First-principles data

* CuIn2 (Fm-3m, #225): r²SCAN (remark: without LO-TO splitting) highest zone-center phonon 156 cm-1
* B2CSe (I-42d, #122), constrained to the B2CS lattice: HSE calculated smallest direct gap 1.513 eV
* alpha-ThSi2-type lanthanum digermanide: r²SCAN density of states within about 0.2 eV of the Fermi level 0.371 states/eV per atom, Drude plasma energy (mean over directions) 4.272 eV, Drude plasma energy (in the basal plane) 3.941 eV, Drude plasma energy (along c) 4.867 eV, resistivity times mean free path, ρλ (mean over directions) 18.54 10⁻¹⁶ Ω m², resistivity times mean free path, ρλ (in the basal plane) 20.77 10⁻¹⁶ Ω m²
* Ag2ZnGeTe4 (I-4, #82): r²SCAN volume 30.5 Å³/atom
* KNaMg2P2 (P4mm, #99): BEEF-vdW formation energy -0.64 eV/atom
* Sr2CaMg6Sb6 (P-31m, #162): GGA-PBEsol bulk modulus 41 GPa
* KGaGeSeS3 (P1): r²SCAN volume 26.9 Å³/atom
* CsHgBiF6 (P3, #143): G0W0+BSE binding energy of the lowest direct exciton 1.693 eV, energy of the lowest bright exciton 4.995 eV, refractive index at 589 nm with excitons 1.775
* ZrSi2C3 (Pmm2): r²SCAN formation energy -0.13 eV/atom
* WMo2 (P-1, #2): GGA-PBEsol (remark: without LO-TO splitting) highest zone-center phonon 265 cm-1
* Zr3Co4Ge4 (Immm), -2.4% biaxial strain in the (001) plane: r2SCAN+rVV10 density of states within about 0.4 eV of the Fermi level 0.627 states/eV per atom, energy relative to the unstrained cell 20.07 meV/atom, mean in-plane stress, positive in tension -9.654 GPa
* titanium diselenide (Fd-3m, #227): LC-ωPBE calculated band gap 3.69 eV [measured: TiSe2 (1T, normal (undistorted) phase, P-3m1): band gap 0.08 eV (single crystal, ARPES)]
* Hf2Mn3Ir (R-3m, #166): HSEsol (remark: not the ground state) density of states within about 0.2 eV of the Fermi level 0.353 states/eV per atom, spin polarisation near the Fermi level 8.09 %, largest spin moment on one atom 3.670 μB
* Al6PAs2Sb3 (P3m1, #156), biaxially strained by -0.75% in the (0001) plane: r²SCAN lowest optical phonon at the zone centre (negative if imaginary) 37.28 cm⁻¹, mean lattice thermal conductivity at 300 K 28.20 W/(m K), lattice thermal conductivity across the c axis at 300 K 34.07 W/(m K), mean lattice thermal conductivity at 300 K with a single isotope of each element 28.58 W/(m K)
* Sc2PtPd (P4/mmm, #123): HSE12s volume 17.9 Å³/atom
* anatase hafnium oxide (I4_1/amd, #141), -2% strain applied along the [001] axis: GGA-PBEsol volume 13.6 Å³/atom [measured: unstrained HfO2 (P21/c): volume 11.53 Å³/atom (diffraction)]
* HfMnAu4 (C2/m, #12), [010]–[100] shear strain: +1.5%: GGA-PBEsol magnetic moment 0.70 μB/atom
* Sn3SSeTe (Cm, #8): GGA-PBEsol highest zone-centre vibration of the computed cell 190.4 cm⁻¹
* Ga3AlAsSb3 (P3m1, #156), -3% strain applied along the [11-20] axis: r²SCAN lattice constant a 4.251 Å, lattice constant c 14.09 Å, density 5.197 g/cm³, mean distance to the nearest neighbour 2.564 Å, shortest distance from As to its first shell of neighbours 2.470 Å, longest distance from As to its first shell of neighbours 2.573 Å
* Mo3SSe4Te (Cm, #8): GFN1-xTB (tight binding) (remark: doubtful: it relaxed to a cell whose proportions differ from the given one's by over 8%) volume 19.6 Å³/atom
* Mg5PdAl (P4/mmm): GGA-PBEsol bulk modulus 54 GPa
* InAlAsSb (Pmm2, #25), +2.4% [010] uniaxial strain, lateral dimensions fixed: MACE-MPA-0 (machine-learned potential) (remark: without LO-TO splitting) highest zone-center phonon 303 cm-1
* CaMg2Sb2 (P-3m1), +1% biaxial strain in the (0001) plane: DFT-LDA electron effective mass 0.29 m_e
* Na2MgGeTe4 (I-4, #82): GGA-PBEsol (remark: doubtful) mean electronic relative permittivity 6.865, long-wavelength refractive index (mean over directions) 2.620